Experimentally, TaS2 (Fmm2) has a volume of 35.06 Å³/atom (diffraction). We ran r²SCAN+D3(BJ) on 1T-TaS2 [P-3m1] and found that its volume is 19.3 Å³ per atom. We ran HISS on Rb2PbCd2Se4 [C2/m, monoclinic] and found that its volume is 31.6 Å³ per atom. We ran HISS on TaCuSe2 [P63mc] and found that its volume is 18.5 Å³ per atom. We ran PBEsol on HfPtPd2 [P4/mmm, tetragonal] and found that its volume is 15.6 Å³ per atom. We ran PBEsol on In2AlN2Sb [P3m1, trigonal] and found that its volume is 18.2 Å³ per atom. We ran r²SCAN+rVV10 on Sb2S2Se [R3m, rhombohedral] and found that its volume is 25.2 Å³ per atom. When AlN (P63mc) is measured, the volume is 10.43 Å³/atom (diffraction). We ran r2SCAN on AlN [Fm-3m, cubic] and found that its volume is 8.2 Å³ per atom. We ran HSE06 on Ag2In [Cmcm, orthorhombic] (biaxially strained by -0.75% in the (001) plane) and found that its volume is 19.1 Å³ per atom. When ordered Mg0.4Hg0.2Zn0.4Se [I-4m2, tetragonal] (0.5 GPa) is calculated with PET-MAD-S 1.6+D3(BJ) (machine-learned potential), the volume is 24.8 Å³ per atom. When Ir3ZnGa2 [P4/mmm, tetragonal] is calculated with r2SCAN, the volume is 13.7 Å³ per atom. When InBiO4 [P2/c] is calculated with r2SCAN, the volume is 13.1 Å³ per atom. When BeLi2SiTe4 [I-4, tetragonal] is calculated with LAK, the volume is 28.6 Å³ per atom. When Zn3Se2Te [Imm2, orthorhombic] is calculated with Stillinger-Weber (force field), the volume is 24.7 Å³ per atom. When Ti3N [R-3c, rhombohedral] is calculated with PBEsol, the volume is 13.4 Å³ per atom. We ran rev-vdW-DF2 on GaPbS [R-3m] and found that its volume is 25.6 Å³ per atom. When ScSbSe [I4/mmm, tetragonal] is calculated with HSE06, the volume is 22.9 Å³ per atom.